{"compound": "Ba2FeO3Br", "space_group": "P4/nmm", "method": "r2SCAN+U+rVV10", "largest local spin moment inside an integration sphere [μ_B]": 3.75}
{"compound": "Bi2CoFeO6", "space_group": "P4mm, tetragonal", "method": "r2SCAN+U", "largest local spin moment inside an integration sphere [μ_B]": 3.70}
{"compound": "FeRh2Se4", "space_group": "Cm", "method": "r2SCAN", "largest local spin moment inside an integration sphere [μ_B]": 3.07}
{"compound": "Cu2MnSnTe2S2", "space_group": "C2, monoclinic", "method": "r2SCAN", "largest local spin moment inside an integration sphere [μ_B]": 4.16}
{"compound": "Li2CuO2", "space_group": "Immm, orthorhombic", "method": "r2SCAN+U", "largest local spin moment inside an integration sphere [μ_B]": 0.66, "experimental value": "ordered moment = 0.92 μB (for Cu, very low temperature)"}
{"compound": "CuMn3Cr2(PO4)6", "space_group": "P1, triclinic", "method": "r2SCAN+U", "largest local spin moment inside an integration sphere [μ_B]": 3.26}
{"compound": "NbMnB2", "space_group": "Pnma, orthorhombic", "method": "r2SCAN", "largest local spin moment inside an integration sphere [μ_B]": 1.64, "avg. spin splitting (VBM − 1 eV to VBM) [eV]": 0.065, "average spin splitting within 1 eV above the conduction band minimum [eV]": 0.067, "maximum current spin polarization [%]": 23, "min E(other magnetic orders) − min E(altermagnetic orders) [meV per magnetic atom]": 9.0}
{"compound": "Sc2Ti3Co2", "space_group": "C2/m, monoclinic", "method": "r2SCAN", "largest local spin moment inside an integration sphere [μ_B]": 0.79}
{"compound": "MnTi2GeO6", "space_group": "R3, rhombohedral", "method": "r2SCAN+U", "largest local spin moment inside an integration sphere [μ_B]": 4.20}
{"compound": "CuMgAs2O7", "space_group": "P21/c", "method": "r2SCAN+U", "largest local spin moment inside an integration sphere [μ_B]": 0.75, "min E(other magnetic orders) − min E(altermagnetic orders) [meV per magnetic atom]": -0.6}
{"compound": "thortveitite-type Cu2As2O7", "method": "r2SCAN+U", "largest local spin moment inside an integration sphere [μ_B]": 0.75}
{"compound": "Ag2CuPdCl6", "space_group": "P1", "method": "r2SCAN+U+rVV10", "largest local spin moment inside an integration sphere [μ_B]": 0.50}
{"compound": "ordered Sr0.75Ca0.25", "space_group": "C2/m, monoclinic", "method": "r2SCAN", "largest local spin moment inside an integration sphere [μ_B]": 0.11}
{"compound": "SrCoGe2O6", "space_group": "C2/c", "method": "r2SCAN+U", "largest local spin moment inside an integration sphere [μ_B]": 2.64}
{"compound": "Sr2MnTaO6", "space_group": "P21/c, monoclinic", "method": "r2SCAN+U", "largest local spin moment inside an integration sphere [μ_B]": 3.31, "min E(other magnetic orders) − min E(altermagnetic orders) [meV per magnetic atom]": -2.6}
{"compound": "MgFe6Ge6", "space_group": "P6/mmm, hexagonal", "method": "r2SCAN", "largest local spin moment inside an integration sphere [μ_B]": 2.49, "min E(other magnetic orders) − min E(altermagnetic orders) [meV per magnetic atom]": -291, "experimental value": "ordered moment = 1.59 μB (for Fe, powder neutron diffraction)"}